How well do first-principles methods describe C6H7N3O3 (P212121)?

Volume. Measurements give 9.69 Å³/atom (298 K, diffraction). Calculations give 8.95 Å³/atom with r²SCAN+rVV10.